With r2SCAN+rVV10, we obtain for FeCo4Pt [P6/mmm] ([0001]–[11-20] shear strain: +1.5%) a degree of spin polarisation around EF of -63.68 %, a largest on-site spin moment of 3.049 Bohr magnetons, an elastic strain energy of 0.150 meV/atom and a σ_shear of 0.209 GPa.

Calculations on YbMn2Ge2 [I4/mmm] (-1.6% biaxial strain in the (001) plane) with GGA-PBEsol (remark: not the ground state; 4f moments left out) yield a degree of spin polarisation around EF of -14.51 %, a largest on-site spin moment of 2.040 Bohr magnetons, an elastic strain energy of 4.501 meV/atom and a half-trace of the in-plane stress tensor (compression negative) of -2.416 GPa. When unstrained YbMn2Ge2 (I4/mmm) is measured, the ordered moment is 3.03 μB (powder, for Mn, 10 K, neutron diffraction).